1. silver aluminum ditelluride (Pm): DFT-r2SCAN calculated E_gap 0.00 eV [measured: AgAlTe2 (I-42d): band gap = 2.27 eV]
2. RuPtGa2 (P4/mmm): SCAN calculated E_gap 0.00 eV
3. stannic sulfide (Fd-3m), uniaxial strain ε = -0.8% along [111]: PBE0@PBE calculated E_gap 2.63 eV [measured: unstrained SnS2 (2H polytype, hexagonal layered, P-3m1): band gap = 2.48 eV (single crystal, 0 K, FTIR optical absorption)]
4. PtCoGeSi (Pm): DFT-PBE calculated E_gap 0.00 eV
5. LiNbO3-type ZnSnO3 (R3c): PBE0@PBE calculated E_gap 3.78 eV [measured: band gap = 3.4 eV]
6. lanthanum aluminium oxide (Cm): DFT-r2SCAN calculated E_gap 3.42 eV [measured: LaAlO3 (perovskite, R-3c): band gap = 5.6 eV]
7. Al7P3As2Sb2 (R3m), -4.5% isotropic strain within the (0001) plane: WC calculated E_gap 0.00 eV
8. InAlO3 (R3m): DFT-r2SCAN calculated E_gap 0.93 eV
9. In2AlPAs2 (Cm), +1.6% uniaxial strain along [010], other dimensions held: vdW-DF calculated E_gap 0.99 eV
10. GaSbSeTe2, two-dimensional crystal: DFT-PBE (remark: doubtful: the gap is so narrow that the bands may be crossed or inverted) calculated E_gap 0.12 eV
11. Zr3HfO8 (P-43m): PBE0 calculated E_gap 6.59 eV
12. Mg5Zn2O7 (Immm): rSCAN calculated E_gap 3.30 eV
13. LaLuAl2O6 (P21/c), in the unit cell of YLuAl2O6: HSE03 calculated E_gap 4.76 eV
14. K3TaNb2O9 (P4/mmm): DFT-PBEsol calculated E_gap 1.54 eV
15. InAl2N3 (Cc): DFT-PBE calculated E_gap 2.09 eV
16. Sb2Te3, sheet: DFT (LDA) calculated E_gap 0.75 eV
17. beta-tritin tetranitride: revPBE calculated E_gap 0.34 eV [measured: Sn3N4 (γ, spinel, Fd-3m): band gap = 1.55 eV]
18. Ga2Al2N3P (Cm), uniaxial strain ε = +3.6% along [010]: DFT-PBE (remark: doubtful: the gap is so narrow that the bands may be crossed or inverted) calculated E_gap 0.13 eV
19. SrPbTi2O6 (P4/mmm): SCAN calculated E_gap 2.33 eV [measured: Pb0.5Sr0.5TiO3 (alloy): optical gap = 3.55 eV (film)]
20. TiPtCuAl3 (Amm2), at 1.5 GPa: DFT-r2SCAN calculated E_gap 0.00 eV
21. GaAlBN3 (P3m1), at 2.5 GPa: mBJ calculated E_gap 4.18 eV
22. cuprite (red copper oxide), +2.4% isotropic strain within the (001) plane: GW (G₀W₀@PBE) calculated E_gap 0.88 eV [measured: unstrained Cu2O (Pn-3m): band gap = 2.1 eV (direct)]
23. Pb2AsI (Amm2): HSE06@PBE calculated E_gap 0.50 eV
24. TaMnB4 (R3m), +1% isotropic strain within the (0001) plane: DFT-PBEsol calculated E_gap 0.00 eV